Computed values

According to GGA-PBE, Al$_5$InAs$_5$P in #8 has a density of 3.793 g/cm³, a mean distance to the nearest neighbour of 2.454 Å, a lattice constant a of 7.052 Å, a lattice constant b of 12.21 Å, a lattice constant c of 7.063 Å and a β of the conventional cell of 109.4 °.
At the GGA-PBEsol level, a neutral S-site vacancy (site 3 of 5) in Hg$_2$Zn$_3$S$_5$ in #8 (30-atom cell, chemical potentials of the pure elements) shows a formation energy of 3.76 eV.
At the GGA-PBEsol level, the (100) surface of CuV2O6 in P-1 (3.5 Å film) shows a net magnetic moment of 0.11 μB/atom.
At the GGA-PBEsol level, CuNi3Zn4 in I4/mmm shows a formation energy of -0.23 eV/atom.
According to rev-vdW-DF2, a two-dimensional (2D) nanosheet of Sn$_3$SSe$_5$ in #8 (2-layer slab) (remark: doubtful) has an electron affinity of 5.42 eV.
At the PBE0@PBE level, a sheet of BiSbO2Br2 shows an ionization energy of 7.70 eV.
At the revPBE+D3(BJ) level, Si$_3$As$_4$ in #215 shows a longitudinal speed of sound in a polycrystal of 5.471 km/s, a transverse speed of sound in a polycrystal of 3.311 km/s and an elastic Debye temperature of 398.4 K.
At the GGA-PBEsol level, a neutral Te_i center in Ge3SSeTe in Cm, #8 (-1.5% biaxial (11-20) strain, 24-atom supercell, elemental reference states) (remark: doubtful: it includes the strain energy of another functional's geometry) shows a formation energy of 1.61 eV.
According to LDA, neutral antisite Ge on the Si sublattice (site 2 of 3) in Ge$_7$Si$_3$ in #160 (30-atom supercell, Si-rich conditions) has a formation energy of -0.07 eV.
According to MACE-MPA-0+D3(BJ) (machine-learned potential), Ba$_2$Sr$_2$HfZr$_3$O$_{12}$ in #99 has a volume of 14.7 Å³/atom.
According to WC, the (11$\bar{2}$0) surface plane of B$_2$NP in #160 (8.7 Å thick film) (remark: doubtful: it includes the strain energy of another functional's geometry) has a surface energy of 0.61 J/m2.
At the GGA-PBEsol level, Zr2CN in R-3m shows a formation energy of -1.49 eV/atom.
At the MACE-MPA-0 (machine-learned potential) level, neutral antisite Sn on the S sublattice in PbSnSTe in #160 (28-atom cell, chemical potentials of the pure elements) shows a formation energy of 1.58 eV.
According to r²SCAN+rVV10, P substituting for Se (site 7 of 7) in W2Mo2SSe7 in Cm (1 in 14) (remark: doubtful: it includes the strain energy of another functional's geometry) has a substitution energy of 1.35 eV.
At the GGA-PBEsol level, the (110) surface plane of FeCoB in #69 (7.1 Å thick film) shows a density of states within about 0.2 eV of the Fermi level of 0.738 states/eV per atom, a spin polarisation near the Fermi level of -37.77 % and a largest spin moment on one atom of 2.568 μB.
At the HSE06@PBE level, the (11$\bar{2}$0) surface plane of AlBNP in #156 (4.8 Å thick film) shows a calculated smallest direct gap of 2.470 eV.
According to PBE+D3(BJ), a two-dimensional (2D) nanosheet of Bi$_2$SeTe$_2$ in #160 (2-layer slab) has a cleavage energy of 0.48 J/m2.
At the SCAN level, Se substituting for P in In3PAs2 in Pmm2 (1 in 4) shows a calculated gap between filled and empty levels of 0.000 eV.
According to r²SCAN, a Zn-on-In substitution (site 3 of 3) in InAlP$_2$ in #8 (x_Zn = 16.7%) has a lattice constant a of 13.23 Å, a lattice constant b of 3.956 Å, a lattice constant c of 11.39 Å, a mean distance from the doped site to its 4 nearest neighbours of 2.404 Å and a change in volume per atom of -2.094 %.
At the AM05 level, a Zr-on-Pa substitution in Pa$_3$Sb$_4$ in #220 (x_Zr = 8.33%) shows a density of states within about 0.4 eV of the Fermi level of 2.187 states/eV per atom.
At the PBE+D3(BJ) level, a sheet of ScAsSe2Te in R3m (3 layers) shows a cleavage energy of 0.94 J/m2.
According to GGA-PBEsol, Zn$_{10}$S$_6$TeSe$_3$ in #1 has a volume of 20.9 Å³/atom.
At the GGA-PBE level, the (100) surface plane of IrCo$_4$ in #12 (10.9 Å thick film) shows a mean distance to the nearest neighbour of 2.456 Å, a distance between the film's outermost nuclei of 9.847 Å and a shortest distance between two atoms of 2.411 Å.
According to GGA-PBE, CaPd$_5$ in #191 has a lattice constant a of 5.344 Å, a lattice constant c of 4.463 Å, a density of 8.609 g/cm³, a mean distance to the nearest neighbour of 2.754 Å and a mean distance from Pd to its 6 nearest neighbours of 2.696 Å. In experiments on it, a = 5.147, c = 4.224 Å (diffraction).
At the LDA level, a Mn-on-Ti substitution (next to 5 N) in TiNbCN in #187 (x_Mn = 16.7%) (remark: doubtful) shows a net spin moment of the cell of 2.928 μB.
At the SevenNet-0 (machine-learned potential) level, FeCoNi in #107 (remark: doubtful: it relaxed to a cell whose proportions differ from the given one's by over 8%) shows a bulk modulus of 57 GPa. In the lab, FeCoNi (alloy, Fm-3m) shows a bulk modulus of 177 GPa (from single-crystal sound velocities).
At the GGA-PBEsol level, a neutral Ga vacancy in Cu2InGaO4 in P-3m1 (32-atom cell, from the pure elements) shows a formation energy of 6.46 eV.
At the GGA-PBE level, a Sn-on-Ge substitution in A15 Mo$_3$Ge (sublattice concentration 1/8) shows a density of states within about 0.4 eV of the Fermi level of 0.533 states/eV per atom.
At the GGA-PBE level, TiNiSi$_2$ in #31 shows a lattice constant a of 3.808 Å, a lattice constant b of 5.523 Å and a lattice constant c of 4.986 Å.
According to GGA-PBEsol, the (010) surface plane of GaAl$_3$S$_6$ in #8 (7.2 Å thick film) has an electron affinity of 4.37 eV.
According to GGA-PBE, ScAl$_2$InN$_4$ in #65 has a density of 5.284 g/cm³, a mean distance to the nearest neighbour of 2.179 Å, a lattice constant a of 6.195 Å, a lattice constant b of 8.769 Å, a lattice constant c of 3.121 Å and a mean distance from Sc to its 6 nearest neighbours of 2.165 Å.
According to GGA-PBEsol, SnGe4Te5 in Cm has a formation energy of -0.14 eV/atom.